DFT results

When HgAl2PbBr4 [C2/m] is calculated with DFT (r2SCAN), the average distance from the Al site to its 8 nearest neighbors is 3.292 angstrom.
When Pb3MgS2Se2 [R3m] is calculated with DFT (PBEsol), the bulk elastic modulus is 60 GPa.
We ran MACE-MPA-0 (machine-learned potential) on Sb4BNAs4 [I-4] and found that its Hill shear modulus is 3.21 GPa, its E_VRH is 9.29 GPa, its elastic tensor component C11 is 34.64 GPa, its elastic tensor component C12 is 21.19 GPa, its elastic tensor component C13 is 32.67 GPa and its elastic tensor component C33 is 62.66 GPa.
When A15 Mo3Sn [Pm-3n] is calculated with PBEsol+DMFT, the largest persistent d-electron local moment in the paramagnet is 0.064 Bohr magnetons, the largest equal-time local magnetic moment of any d shell is 1.767 Bohr magnetons and the quasiparticle mass enhancement is 1.120.
We ran SevenNet-0 (machine-learned potential) on Zr3GeO8 [Pmmm] and found that its enthalpy of formation is -2.85 eV/atom.
We ran DFT (PBEsol) on In5AlAs3Bi3 [P3m1] and found that its enthalpy of formation is -0.03 eV/atom.
We ran PET-MAD-S 1.6 (machine-learned potential) on Rb3KS2 [P-4m2] and found that its Hill shear modulus is 8.02 GPa, its E_VRH is 21.00 GPa, its elastic tensor component C11 is 28.88 GPa, its elastic tensor component C12 is 14.80 GPa, its elastic tensor component C13 is 11.23 GPa and its elastic tensor component C33 is 32.32 GPa.
We ran PET-OMAD-S (machine-learned potential) on indium tantalate [C2/m] and found that its mean phonon thermal conductivity κph at a temperature of 300 K is 5.557 W/mK and its directionally averaged lattice thermal conductivity at room temperature without isotope scattering is 5.560 W/mK.
We ran DFT (r2SCAN) on WRu2Ga [P4/mmm] and found that its mean atomic volume is 14.1 Å³ per atom.
When Cd3SSe2 [Immm] is calculated with PET-OMat-S (machine-learned potential), the enthalpy of formation is -0.49 eV/atom.
When unstrained Mg2Si (Fm-3m) is measured, the highest zone-centre phonon is 266.9 cm⁻¹ (300 K, infrared-active TO mode). We ran PBEsol+D3(BJ) on Mg2Si [Fm-3m] (+2% biaxial strain in the (111) plane, other dimensions held) (remark: without LO-TO splitting) and found that its top zone-centre optical mode is 296 cm⁻¹.
When NbZn2Ga [P4/mmm] is calculated with MS2 (remark: doubtful: it includes the strain energy of another functional's geometry), the enthalpy of formation is -0.33 eV/atom.
We ran DFT (PBEsol) on SrMg2TeO6 [R-3] and found that its elastic tensor component C33 is 251.6 GPa, its elastic tensor component C44 is 63.50 GPa, its Poisson's ratio (Hill) is 0.263, its aggregate compressional wave velocity VP is 6.853 km/s, its polycrystalline shear wave velocity is 3.887 km/s and its Debye temperature ΘD from the average sound velocity is 551.3 K.
We ran DFT (PBEsol) on Mo2ZrN [Cmmm] (on the lattice of Hf2ZrN) and found that its theoretical band gap Eg is 0.00 eV.
When W2Co3Cu [R-3m] is calculated with PBEsol+SOC, the DOS within ~0.2 eV of EF is 1.356 states/eV per atom, the largest local magnetic moment (spin contribution) is 0.374 Bohr magnetons and the highest atom-resolved orbital moment mL in absolute value is 0.024 Bohr magnetons.
We ran DFT (PBEsol) on In3Ga2P4Sb [R3m] and found that its minimum optical phonon frequency ω_min at the Γ point (imaginary modes negative) is 26.83 cm⁻¹.
We ran PET-OMat-S (machine-learned potential) on MgZr3 [P-6m2] and found that its Hill shear modulus is 28.52 GPa, its E_VRH is 75.32 GPa, its elastic tensor component C11 is 105.3 GPa, its elastic tensor component C12 is 52.56 GPa, its elastic tensor component C13 is 44.43 GPa and its elastic tensor component C33 is 138.0 GPa.
We ran DFT (r2SCAN) on ZrSi5N8 [F-43m] and found that its theoretical band gap Eg is 3.76 eV.
We ran rMS-RPBEl on PdNiCuAl [I-4m2] and found that its mean atomic volume is 12.6 Å³ per atom.
We ran MS-PBEl on Nb4B2SnTe [P-6m2] (+2.4% uniaxial strain along [11-20]) and found that its theoretical band gap Eg is 0.00 eV.
We ran revPBE0 on Ba3Br2Cl4 [Amm2] and found that its theoretical band gap Eg is 6.48 eV.
When Ti5VC6 [P-3m1] is calculated with PET-OMat-S (machine-learned potential), the enthalpy of formation is -0.81 eV/atom.
When NaGaSn [P6_3/mmc] is calculated with DFT (r2SCAN), the theoretical band gap Eg is 0.18 eV.
We ran DFT-LDA on Ta2WRu [Fm-3m] and found that its mean atomic volume is 15.6 Å³ per atom.